Compound; Symmetry; System; Functional; Atomic volume [Å^3/atom]; experiment
C10H10FeN4O10; P-1; -; r²SCAN+rVV10; 9.6; volume = 10.39 Å³/atom (298 K, diffraction)
CaO8Ti4Zn; Amm2; -; HSE06; 10.2; -
GeN8Si2Zr3; Cm; under 10 GPa pressure; PBEsol; 10.4; -
La3NbO7; Cmcm; under uniaxial strain of +0.8% in the [010] direction; PBEsol; 14.7; unstrained La3NbO7 (Cmcm): volume = 15.01 Å³/atom (diffraction)
BaSrBi4O12; C2/m; -0.8% biaxial strain in the (001) plane; r2SCAN; 16.7; -
GeIr2Mn; Fm-3m; -; TM; 13.8; -
magnesium zirconate; R-3c; -; rigid-ion Morse (force field); 12.1; -
CoLa2MgO6; R-3; under uniaxial strain of +1.6% in the [0001] direction; CHGNet 0.3.0 (machine-learned potential); 11.8; -